compound	space group	system	expt.	method	remark	result
B2 cesium iodide	-	-	band gap 6.2 eV	hybrid DFT (HSE06)	-	calculated minimum direct band gap 5.115 eV
ordered K1.5Na1.5SbO4	P2	-	-	MACE-MPA-0+D3(BJ) (machine-learned potential)	-	arithmetic mean of the Voigt and Reuss shear moduli 20.28 GPa; aggregate Young's modulus Y (VRH) 54.64 GPa; highest zone-center phonon frequency of the computed cell 647.6 1/cm; energy of mixing ΔE_mix (reference states: K3SbO4 and Na3SbO4, both in space group P2/c) 48.35 meV/atom; ν_VRH 0.347; polycrystalline longitudinal sound velocity 4.710 km s⁻¹
Sn3HfSe2S6	-	2D form	-	hybrid DFT (HSE06)	-	electron affinity (EA) 5.7 eV
AgAu5	-	(110)-oriented film, about 8 Å thick ({210} on the underlying cubic axes), with Ni for the outermost Au	-	DFT (PBEsol)	-	work function Φ 4.8 eV
half-Heusler SnCoNb	-	-	volume 17.57 Å³/atom (diffraction)	SevenNet-0+D3(BJ) (machine-learned potential)	-	cell volume per atom 17 Å^3/atom
V2ZrO6H2	-	neutral hydrogen-site vacancy in a sheet, 33-atom cell	-	hybrid DFT (HSE06)	doubtful	electron affinity (EA) 4.2 eV
InAl5P5As	R3	-	-	DFT (PBE)	-	harmonic mean of the directional hole effective masses 0.393 mₑ; energy of mixing ΔE_mix (reference states: In6P5As and Al6P5As, both in space group R3) 5.984 meV/atom
W2MoSi6	C222	-	-	DFT (PBEsol)	-	cell volume per atom 13 Å^3/atom
ordered In0.75Ga0.25P0.25Sb0.75	Amm2	-	-	DFT (PBEsol)	-	formation energy 0.0 eV per atom
PaSb2	-	(100) film, about 9 Å thick, with As for the outermost Sb	-	DFT (PBEsol)	-	ionisation energy 4.4 eV
HfZn2O4	Fd-3m	-	-	MACE-MPA-0 (machine-learned potential)	-	compression modulus 141 GPa
4H-germanium	P63/mmc	neutral lattice vacancy (site 1 of 2), under -3% of biaxial strain in the (0001) plane, 32-atom cell, from the pure elements	-	DFT (PBEsol)	doubtful: it includes the strain energy of another functional's geometry	energy of formation 1.9 eV
Al2Ga4As5Sb	P3m1	germanium atom occupying an arsenic lattice site (site 2 of 5), 1 in 15	-	DFT (PBEsol)	doubtful: it includes the strain energy of another functional's geometry	substitutional energy 1.3 eV
Ba2ZrTiO6	Fm-3m	neutral Zr vacancy, 40-atom cell	undoped Ba2ZrTiO6 (alloy, Pm-3m): band gap 3.3 eV (diffuse reflectance)	DFT (r2SCAN)	doubtful: the moment doesn't fit the electron count, so bands are partly filled on this k-mesh	calculated widest band gap in the vicinity of the Fermi level 2.374 eV; calculated HOMO-LUMO energy gap ΔE_HL 0.000 eV
Be3MgO4	P3m1	-	-	DFT (PBE)	without LO-TO splitting	highest-frequency Γ mode without LO–TO splitting 995 1/cm
tin dioxide (SnO2)	P63mc	-	SnO2 (P42/mnm): electron mass 0.3 m_e (density-of-states)	r²SCAN+D3(BJ)	-	m_e* 0.27 mₑ
ordered Ta0.5Nb0.5	Pm-3m	-	-	DFT (r2SCAN)	-	cell volume per atom 18 Å^3/atom
(11-20) WZ aluminum arsenide surface	-	6.1 Å film	AlAs (F-43m): ionisation energy 6 eV	DFT (r2SCAN)	-	ionisation energy 5.7 eV
(11-20) rhombohedral bismuth surface	R-3m	13.6 Å film	bulk Bi (R-3m): smallest direct gap 0.01 eV (0 K, L-point gap of a semimetal, indirect band overlap)	optB86b-vdW	-	calculated band-gap energy 0.0 eV
CdHg2STe2	P3m1	(11-20) surface, 9.1 Å film	-	DFT (PBE)	-	electron affinity (EA) 4.3 eV
ordered Hf0.5Zr0.5As2	Pmn21	neutral zirconium-site vacancy, 24-atom cell	-	RPBE	-	density of electronic states g(E) within roughly 0.4 eV on either side of the Fermi level 0.309 states/eV per atom
Ge2SbGaSe5	P3m1	-	-	rVV10	-	formation energy -0.3 eV per atom
(100) SnSi2 surface	I-4m2	4.1 Å film, hydrogen-capped	-	SCAN	-	calculated band-gap energy 1.6 eV
NbWS2Se2	P3m1	-	-	PBE+D3(BJ)	-	cell length a 3.288 Å; c lattice constant 12.35 Å